compound & space group & functional & energy of formation [eV per atom] & lab value \\
\hline
monoclinic Dy$_{2}$MnPdO$_{6}$ & #14 & r²SCANh & -2.65 & - \\
orthorhombic Sr$_{4}$GaSi$_{3}$ & #25 & DFT-r2SCAN & -0.55 & - \\
trigonal SrSnTeO$_{6}$ & #149 & DFT-r2SCAN & -1.96 & - \\
monoclinic Pb$_{3}$TiO$_{5}$ & #4 & r²SCANh & -1.93 & - \\
Heusler ScCu$_{2}$In & #225 & DFT-PBEsol & -0.35 & - \\
tetragonal Hf$_{4}$NiP & #124 & DFT-r2SCAN & -0.68 & - \\
Li3FeAl2O6 & C2/m & DFT-HSE06 & -2.51 & - \\
tetragonal Ti$_{4}$NbIn$_{3}$ & #123 & DFT-r2SCAN & -0.22 & - \\
rhombohedral Ta$_{2}$Al$_{4}$C$_{5}$ & #166 & r²SCAN+rVV10 & -0.36 & - \\
Rb2S & Pnma & HSE06+D3 & -1.23 & Rb2S (Fm-3m): formation enthalpy -83.2 kcal/mol, or -1.2 eV/atom (298 K) \\
tetragonal Tl$_{2}$MnSnTe$_{4}$ & #121 & DFT-r2SCAN & -0.40 & - \\
cubic Zr$_{4}$Co$_{7}$Ge$_{6}$ & #229 & DFT-r2SCAN & -0.54 & - \\
monoclinic SiS$_{2}$ & #14 & r²SCAN+D4 & -0.76 & SiS2 (Ibam): formation enthalpy -0.88 eV/atom (298 K, thermochemical tables) \\
tetragonal ZrNb$_{3}$C$_{4}$ & #139 & DFT-r2SCAN & -0.73 & - \\
monoclinic YSc$_{2}$O$_{4}$ & #6 & DFT-r2SCAN & -3.62 & - \\
trigonal PbTi$_{2}$O$_{6}$ & #162 & DFT-HSE06 & -2.36 & - \\
KTeF5 & Pbcm & r²SCAN+rVV10 & -2.61 & - \\
CsAs2Te4 & P-1 & r²SCAN+rVV10 & -0.27 & - \\
orthorhombic BaZn$_{3}$Al$_{2}$ & #63 & DFT-r2SCAN & -0.25 & - \\
orthorhombic Ca$_{2}$InPN$_{4}$ & #31 & DFT-HSE06 & -0.72 & - \\
monoclinic Na$_{2}$In$_{2}$GeSe$_{6}$ & #9 & r²SCAN+rVV10 & -0.82 & - \\
HfZr4O & Cc & DFT-r2SCAN & -0.99 & - \\
Mg2HgCdSe4 & I-42m & DFT-HSE06 & -0.97 & - \\
CaSc2O4 & Cmcm & DFT-r2SCAN & -3.68 & - \\
orthorhombic Cu$_{3}$HfTe$_{4}$ & #26 & rev-vdW-DF2 & -0.28 & - \\
tetragonal Sc$_{4}$TiN$_{4}$ & #87 & DFT-r2SCAN & -1.88 & - \\
rhombohedral Y$_{2}$FeAl$_{3}$ & #166 & DFT-r2SCAN & -0.43 & - \\
rhombohedral SrTi(BO$_{3}$)$_{2}$ & #148 & DFT-r2SCAN & -3.05 & - \\
rhombohedral Sc$_{2}$Zr$_{5}$O$_{13}$ & #146 & DFT-r2SCAN & -3.73 & - \\
trigonal Ag$_{2}$GaAlO$_{4}$ & #164 & DFT-HSE06 & -1.65 & - \\
tetragonal TaVO$_{4}$ & #109 & DFT-r2SCAN & -2.96 & - \\
cubic Zn$_{4}$Se$_{3}$S & #215 & DFT-HSE06 & -0.89 & - \\